Computed values

Q: What does PET-OMat-S (machine-learned potential) give for antifluorite Rb2Se (space group Fm-3m)?
A: The V/N is 45 Å^3/atom.
Experiment gives it a volume of 42.97 Å³/atom (diffraction).

Task: estimate the PBEsol result for lithium metal (space group Fm-3m, cubic).
Answer: V/N 20 Å^3/atom
In the lab, it shows a volume of 21.35 Å³/atom (diffraction).

Q: What does PET-OMat-S+D3(BJ) (machine-learned potential) give for alpha-BeCl2 (space group Ibam)?
A: The V/N is 22 Å^3/atom.
Experimentally, it has a volume of 22.58 Å³/atom (diffraction).

Task: estimate the LDA result for SnAu2Lu2Ge (space group P3m1, trigonal) (2 + 2 superlattice).
Answer: V/N 20 Å^3/atom

Task: estimate the GFN1-xTB (tight binding) result for CuPt-ordered InGaP2 (space group R3m).
Answer: V/N 24 Å^3/atom

Task: estimate the PBE result for CdAg (space group P-6m2) (3 + 3 superlattice).
Answer: V/N 20 Å^3/atom
In the lab, CdAg (Pm-3m) shows a volume of 18.46 Å³/atom (diffraction).

Q: What does EAM (force field) give for PbAg (space group P4/mmm, tetragonal) (1 + 1 superlattice) (remark: doubtful)?
A: The V/N is 23 Å^3/atom.

Task: estimate the PBEsol result for CrZrCN (space group P3m1, trigonal).
Answer: V/N 11 Å^3/atom

Q: What does MACE-MPA-0 (machine-learned potential) give for rutile hafnia?
A: The V/N is 13 Å^3/atom.
As measured, HfO2 (P21/c) has a volume of 11.53 Å³/atom (diffraction).

Task: estimate the MACE-MPA-0 (machine-learned potential) result for FeMgS2O8 (space group Amm2, orthorhombic) (2 + 2 superlattice).
Answer: V/N 12 Å^3/atom

Q: What does optB88-vdW give for WSeS (space group P-6m2) (2 + 2 superlattice)?
A: The V/N is 20 Å^3/atom.

Task: estimate the PBE result for rhombohedral Sb (space group R-3m).
Answer: V/N 32 Å^3/atom
Experiment gives Sb (R-3m) a volume of 29.96 Å³/atom (4 K, diffraction).

Task: estimate the PBE result for ordered Sn0.5Ge0.5Se (space group Cm, monoclinic).
Answer: V/N 26 Å^3/atom

Task: estimate the SevenNet-0 (machine-learned potential) result for BiNbLi2O6 (space group R32, rhombohedral) (2 + 2 superlattice).
Answer: V/N 12 Å^3/atom

Q: What does PBE+D3(BJ) give for Ge2S3Se (space group P3m1)?
A: The V/N is 20 Å^3/atom.

Q: What does PW91 give for Ni6MoNb (space group Pmm2, orthorhombic) (1 + 1 superlattice)?
A: The V/N is 12 Å^3/atom.

Task: estimate the PBE result for InGaSb2 (space group P3m1).
Answer: V/N 33 Å^3/atom

Q: What does PET-OMat-S+D3(BJ) (machine-learned potential) give for Sn2KCsI6 (space group P4/mmm, tetragonal) (2 + 2 superlattice)?
A: The V/N is 47 Å^3/atom.

Q: What does EAM (force field) give for ordered Zr0.5Ti0.5 (space group P-3m1, trigonal) (2 + 2 superlattice)?
A: The V/N is 21 Å^3/atom.

Q: What does MACE-MPA-0 (machine-learned potential) give for PtPdGeSi (space group Pc, monoclinic) (2 + 2 superlattice)?
A: The V/N is 16 Å^3/atom.

Task: estimate the PBE result for lanthanum tantalate (space group C2/c, monoclinic).
Answer: V/N 14 Å^3/atom
In experiments on LaTaO4 (Cmc21), the volume is 13.61 Å³/atom (diffraction).

Task: estimate the PBE result for La2Te2BrCl (space group Pmc21, orthorhombic) (1 + 1 superlattice).
Answer: V/N 30 Å^3/atom

Q: What does PET-OMat-S (machine-learned potential) give for SnTe (space group R3m)?
A: The V/N is 33 Å^3/atom.
As measured, SnTe (Fm-3m) has a volume of 31.55 Å³/atom (diffraction).

Q: What does PET-OMat-S+D3(BJ) (machine-learned potential) give for orthorhombic silicon diselenide (space group Ibam, orthorhombic)?
A: The V/N is 27 Å^3/atom.
As measured, it has a volume of 28.28 Å³/atom (diffraction).

Task: estimate the r2SCAN result for La3Lu (space group Imm2).
Answer: V/N 36 Å^3/atom

Q: What does SevenNet-0 (machine-learned potential) give for Rh2Pt3CoFe2 (space group Pmm2, orthorhombic)?
A: The V/N is 14 Å^3/atom.

Q: What does PBEsol give for Ga2InPSb2 (space group P3m1, trigonal)?
A: The V/N is 27 Å^3/atom.

Q: What does PBEsol give for Cu2RbCsS4 (space group Amm2, orthorhombic) (1 + 1 superlattice)?
A: The V/N is 33 Å^3/atom.

Task: estimate the PET-OMAD-S (machine-learned potential) result for GaAlIn2Sb4 (space group Pm, monoclinic) (2 + 2 superlattice).
Answer: V/N 32 Å^3/atom

Task: estimate the LDA result for LiGaSe2 (space group P-3m1).
Answer: V/N 18 Å^3/atom
In the lab, LiGaSe2 (Pna21) shows a volume of 22.98 Å³/atom (diffraction).

Task: estimate the PBEsol result for AlInAsP (space group Pmm2, orthorhombic).
Answer: V/N 24 Å^3/atom

Q: What does PBEsol give for Zn2Cd2TeSe2S (space group R3m, rhombohedral) (1 + 1 superlattice)?
A: The V/N is 26 Å^3/atom.